At the DFT-LDA level, rhombohedral potassium iodate (R3c) shows a mean atomic volume of 16 Å^3/atom. Experimentally, KIO3 (P1) has a volume of 17.78 Å³/atom (diffraction).
According to DFT-LDA, GeSiC2 (R3m) (at 10 GPa) has a mean atomic volume of 11 Å^3/atom.
According to MACE-MPA-0 (machine-learned potential), monoclinic cesium cadmium tin telluride Cs2Cd2SnTe4 (C2/m) (uniaxial [100] strain of -1%) has a mean atomic volume of 40 Å^3/atom.
According to MACE-MPA-0 (machine-learned potential), tetragonal Sc-Ir-Rh-Ga compound ScIrRhGa (I-4m2) has a mean atomic volume of 15 Å^3/atom.
According to DFT (PBEsol), Mo6BGe2 (P-31m) has a mean atomic volume of 16 Å^3/atom.
At the PET-MAD-S 1.6 (machine-learned potential) level, tetragonal Sr-Mg-Zn-Ga compound SrMgZnGa2 (I-4m2) (biaxial ε_∥ = +0.75%, (110) plane) shows a mean atomic volume of 22 Å^3/atom.
According to rigid-ion Morse (force field), SnGeO4 (Pmmm) (+1.5% uniaxial strain along [100]) has a mean atomic volume of 11 Å^3/atom.
At the r2SCAN meta-GGA level, monoclinic magnesium ruthenium lead oxide MgRuPb2O6 (C2/m) (remark: doubtful) shows a mean atomic volume of 12 Å^3/atom.